Computed values

At the r2SCAN level, the manganese nickel germanide Mn₂Ni₅Ge in P4/mmm shows a maximum atomic magnetic moment μ_max of 3.60 μ_B, a magnetic polarization J of 0.04 T, a magnitude of the spin polarization at the Fermi level of 16 % and an energetic preference for ferromagnetism over the lowest-lying alternative ordering of -156 meV per magnetic atom.
According to r2SCAN+U, the calcium molybdenum oxide CaMo₂O₄ in Fd3̄m has a maximum atomic magnetic moment μ_max of 1.77 μ_B, a magnetic polarization J of 0.00 T and an energetic preference for ferromagnetism over the lowest-lying alternative ordering of -81.3 meV per magnetic atom.
According to r2SCAN, Mn2GaGe in P4/mmm has a maximum atomic magnetic moment μ_max of 3.71 μ_B, a magnetic polarization J of 0.00 T, a magnitude of the spin polarization at the Fermi level of 0.00 % and an energetic preference for ferromagnetism over the lowest-lying alternative ordering of -133 meV per magnetic atom.
According to r2SCAN+U, BaNi₂(AsO₄)₂ in R3̄ has a maximum atomic magnetic moment μ_max of 1.71 μ_B, a magnetic polarization J of 0.00 T and an energetic preference for ferromagnetism over the lowest-lying alternative ordering of -4 meV per magnetic atom. When it is measured, the ordered moment is 2 μB (for Ni, 4.2 K, neutron diffraction).
According to r2SCAN+U, the silver cobalt fluoride Ag₃CoF₆ in P2₁/c has a maximum atomic magnetic moment μ_max of 3.08 μ_B, a magnetic polarization J of 0.00 T and an energetic preference for ferromagnetism over the lowest-lying alternative ordering of -4 meV per magnetic atom.
At the r2SCAN+U level, SrV3O7 in Pmmn shows a maximum atomic magnetic moment μ_max of 0.71 μ_B, a magnetic polarization J of 0.00 T and an energetic preference for ferromagnetism over the lowest-lying alternative ordering of -3 meV per magnetic atom.
According to r2SCAN, the bismuth titanium oxide BiTi₈O₇ in Cmmm (remark: the magnetic order is undecided) has a maximum atomic magnetic moment μ_max of 0.33 μ_B, a magnetic polarization J of 0.00 T, a magnitude of the spin polarization at the Fermi level of 0.00 % and an energetic preference for ferromagnetism over the lowest-lying alternative ordering of -1 meV per magnetic atom.
According to r2SCAN, MnP-type FeP has a maximum atomic magnetic moment μ_max of 1.17 μ_B, a magnetic polarization J of 0.00 T, a magnitude of the spin polarization at the Fermi level of 0.00 % and an energetic preference for ferromagnetism over the lowest-lying alternative ordering of -74 meV per magnetic atom. In the lab, it shows an ordered moment of 0.4 μB (for Fe, roughly, by neutron diffraction).
According to r2SCAN+U+rVV10, CrTcOF₅·4H₂O in P2₁ has a maximum atomic magnetic moment μ_max of 2.25 μ_B, a magnetic polarization J of 0.00 T and an energetic preference for ferromagnetism over the lowest-lying alternative ordering of -98 meV per magnetic atom.
According to r2SCAN, intermetallic Y₄MnGa₁₂ in Im3̄m has a maximum atomic magnetic moment μ_max of 2.95 μ_B, a magnetic polarization J of 0.09 T, a magnitude of the spin polarization at the Fermi level of 12 % and an energetic preference for ferromagnetism over the lowest-lying alternative ordering of 20 meV per magnetic atom.
At the r2SCAN+U+rVV10 level, brannerite-type MnV₂O₆ (remark: the magnetic order is undecided) shows a maximum atomic magnetic moment μ_max of 4.07 μ_B, a magnetic polarization J of 0.59 T and an energetic preference for ferromagnetism over the lowest-lying alternative ordering of 0.0 meV per magnetic atom.
At the r2SCAN+rVV10 level, the aluminum vanadium sulfide Al₂VS₄ in P3̄m1 shows a maximum atomic magnetic moment μ_max of 2.28 μ_B, a magnetic polarization J of 0.00 T and an energetic preference for ferromagnetism over the lowest-lying alternative ordering of -112 meV per magnetic atom.
According to r2SCAN+rVV10, the aluminum vanadium selenide Al₂VSe₄ in P3̄m1 has a maximum atomic magnetic moment μ_max of 2.41 μ_B, a magnetic polarization J of 0.00 T and an energetic preference for ferromagnetism over the lowest-lying alternative ordering of -51 meV per magnetic atom.
According to r2SCAN, Ti5Pb3 in Cmcm has a maximum atomic magnetic moment μ_max of 0.76 μ_B, a magnetic polarization J of 0.00 T, a magnitude of the spin polarization at the Fermi level of 0.00 % and an energetic preference for ferromagnetism over the lowest-lying alternative ordering of -28 meV per magnetic atom.
At the r2SCAN level, intermetallic Ba₄Sr₃Mg in P4/mmm (remark: the magnetic order is undecided) shows a maximum atomic magnetic moment μ_max of 0.12 μ_B, a magnetic polarization J of 0.01 T and a magnitude of the spin polarization at the Fermi level of 15 %.
According to r2SCAN, the iron titanium sulfide FeTi₃S₆ in P3̄1c has a maximum atomic magnetic moment μ_max of 3.38 μ_B, a magnetic polarization J of 0.00 T, a magnitude of the spin polarization at the Fermi level of 0.00 % and an energetic preference for ferromagnetism over the lowest-lying alternative ordering of -14 meV per magnetic atom. As measured, FeTi3S6 (phase not stated) has a saturation moment per atom of 0.21 μB (saturation moment, per intercalated metal atom).